DFT results

Experimentally, CaSi2 (P-3m1) has a volume of 22.25 Å³/atom (diffraction). LDA gives EuGe2-type CaSi2 a volume of 20.3 Å³ per atom.
r2SCAN gives In2Al8P5Sb5 (Cm, no. 8) a lattice constant a of 21.73 Å, a lattice constant b of 4.161 Å, a lattice constant c of 11.76 Å, a density of 3.925 g/cm³, a mean distance to the nearest neighbour of 2.472 Å and a β of the conventional cell of 105.8 °.